DFT results

compound	symmetry	case	method	result	observed
NaAu4In2	No. 140	-	DFT (r2SCAN)	spread of SC gap Δ(k) over the FS, r2SCAN 17 %; coherence length ξ of the defect-free superconductor calculated with the r2SCAN functional 815 nm; clean-limit London penetration depth (r2SCAN) 44 nm; λ_ep⟨(ħω)²⟩ with the r²SCAN functional 46 meV²; ω_ln 6.06 meV	-
Ba3Lu4O9	R32	-	r2SCAN0	computed bandgap 5.76 eV	Ba3Lu4O9 (R3): band gap 5.64 eV (powder, diffuse reflectance)
LiRuIn2	Fm-3m	-	r2SCAN+rVV10	crystallographic density D_x 8.39 g/cc; energy above the convex hull of competing phases 50 meV per atom; cohesive energy 3.60 eV atom⁻¹; DOS(E_F) 0.48 per eV per atom	-
SrHfP2	No. 166	-	DFT (r2SCAN)	magnetization M 0.00 μB per atom	-
Sc3GaS (203)	No. 62	-	DFT (r2SCAN)	surface energy σ 1.25 J m-2	-
WC-type ZrSe	No. 187	gap: HSE06, wavelength: 365, period: 100, width: 30, height: 150	Meep, on PBEsol	wire-grid polarizer extinction ratio at 365 nm 25.0 dB; optical transmission through the wire-grid polarizer (WGP) at 365 nm 66 %	-
RaNb2O3(PO4)2	R-3c	-	hybrid DFT (HSE06)	atomic volume 14.5 A^3/atom	-
KCu2TaSe4	Ama2	-	r2SCAN+rVV10	computed bandgap 1.83 eV	-
Hf4ZrN6	No. 12	-	DFT (r2SCAN)	computed bandgap 0.00 eV	-
GaAl3N4	No. 6	-	Boltzmann equation in the hybrid HSE06	off-diagonal share of the lattice thermal conductivity at 300 K in an HSE06 BTE calculation 0.06 %; κ_L,max/κ_L,min at 300 K (HSE06, BTE) 1.44; lowest directional lattice thermal conductivity at 300 K from the Boltzmann transport equation with HSE06 121.83 W m-1 K-1; avg. phonon linewidth/frequency (300 K, BTE, HSE06) 0.25 %; average lattice thermal conductivity at 300 K (HSE06) 142.71 W m-1 K-1	-
TlBi2O6	No. 136	-	hybrid DFT (HSE06)	crystallographic density D_x 9.23 g/cc; energy above the convex hull of competing phases 80 meV per atom	-
wurtzite cadmium sulfide	-	-	AMSET without the carriers' screening of phonons (r2SCAN's bands fitted to HSE06's, with spin-orbit coupling)	relative contribution of polar optical phonons to hole scattering in the pure crystal at 600 K 95 %; best-to-worst-axis S²σ ratio at 600 K from AMSET, at the hole concentration that maximises the best-axis S²σ 1.1; peak thermoelectric power factor (PF) for holes along the most favorable axis calculated with AMSET at 600 K 12.7 μW/(cm K²); AMSET electrical conductivity at 600 K for a hole concentration of 10¹⁹ cm⁻³ 8 S/cm; AMSET-calculated mobility at 600 K for a hole concentration of 10¹⁹ cm⁻³ 5 cm²/Vs	-